1. ScMg₂Pt intermetallic (F-43m): r2SCAN mean Bader charge (Sc) 1.44 e, mean Bader charge (Mg) 1.40 e, mean Bader charge (Pt) -4.25 e
2. Th₂Fe₂Si₂C (C2/m): r2SCAN calculated band gap 0.0 eV
3. BaZn2P2 (I4/mmm): r2SCAN volume 21 Å³/atom [experiment: volume 21.37 Å³/atom (diffraction)]
4. LaMg₁₀Pd₂ intermetallic (Fmmm): r2SCAN field gradient Vzz (La) 5.74 ×10²¹ V/m², field gradient's asymmetry (La) 0.65, quadrupole coupling size (La) 28.6 MHz, highest NQR line (La) 5.86 MHz, field gradient Vzz (Pd) -8.10 ×10²¹ V/m², field gradient's asymmetry (Pd) 0.60